First-principles data

[r2SCAN] In₈Sn₃Sr₃ (No. 71): electronic density of states N(EF) with SO coupling = 0.33 per eV per atom
[r2SCAN] In₃Ti₇ (No. 12): mean atomic volume = 19 Å³ per atom
[r2SCAN] Al₂NbTi (No. 123): elastic modulus c11 = 180 GPa, elastic modulus c12 = 134 GPa, elastic modulus c13 = 105 GPa, elastic modulus c33 = 199 GPa, elastic modulus c44 = 129 GPa, elastic modulus c66 = 109 GPa
[r2SCAN] Zr2Fe2Ir2GaAl (P-4m2): relative change in magnetic moment per unit volumetric strain, (dM/M)/(dV/V) = 1.01, bulk modulus (K) = 171 GPa
[r2SCAN] Pd₈Sb₂Zn (No. 71): average imaginary part of the interband relative permittivity (800–2500 nm) = 42
[r2SCAN] CdErGa (No. 189): average imaginary part of the interband relative permittivity (800–2500 nm) = 33
[r2SCAN] GaNiSe₈V₃ (No. 160): magnetic moment = 0.0 μ_B/atom
[r2SCAN+U] CaYV2O6 (P21): elastic modulus c44 = 109 GPa, elastic modulus c55 = 101 GPa, elastic modulus c66 = 105 GPa, elastic modulus c15 = 8.3 GPa, elastic modulus c25 = -2.7 GPa, elastic modulus c35 = 3.2 GPa
[r2SCAN] AlO₇SbSr₃ (No. 107): electric field gradient Vzz at Al = 1.07 ×10²¹ V/m², Al quadrupolar asymmetry parameter ηQ = 0.00, Al NQCC (absolute value) = 3.79 MHz, highest Al NQR frequency = 1.14 MHz, electric field gradient Vzz at Sb = -14.3 ×10²¹ V/m², Sb quadrupolar asymmetry parameter ηQ = 0.00
[r2SCAN] AgBa₂CuF₂Se₂ (No. 115): average Bader volume of Ag = 19.5 Å^3, average Bader volume of Ba = 24.4 Å^3, average Bader volume of Cu = 15.3 Å^3, average Bader volume of Se = 29.5 Å^3, average Bader volume of F = 14.8 Å^3
[r2SCAN] CaCu₆Ga₆ (No. 71): average Bader volume of Ca = 12.7 Å^3, average Bader volume of Cu = 13.3 Å^3, average Bader volume of Ga = 15.7 Å^3
[r2SCAN] OSi₂Sr₂Y₂ (No. 139): electric field gradient Vzz at Sr = 0.58 ×10²¹ V/m², Sr quadrupolar asymmetry parameter ηQ = 0.00, Sr NQCC (absolute value) = 4.30 MHz, highest Sr NQR frequency = 0.717 MHz, electric field gradient Vzz at Y = -4.75 ×10²¹ V/m², Y quadrupolar asymmetry parameter ηQ = 0.39
[r2SCAN] Ca₃LaMg₈ (No. 160): plasma frequency ωp = 3.14 eV, vF,rms = 4.13 ×10⁵ m/s, electrical resistivity times electron MFP = 21.9 ×10⁻¹⁶ Ω m², minimum unscreened plasma frequency = 3.04 eV, maximum plasma frequency = 3.19 eV, resistivity–mean free path product along the best axis = 20.8 ×10⁻¹⁶ Ω m²
[r2SCAN] W (Pm-3n): mean atomic volume = 16 Å³ per atom; vs experiment: volume 16.42 Å³/atom (diffraction)
[r2SCAN] BaCa₂Cs₃H₉ (No. 164): average net Bader charge per Cs atom = 0.77 e, average net Bader charge per Ba atom = 1.47 e, average net Bader charge per Ca atom = 1.52 e, average net Bader charge per H atom = -0.76 e
[HSE06] Mn₃Na₂O₇ (No. 2): largest sphere-integrated Mn moment magnitude = 2.61 μ_B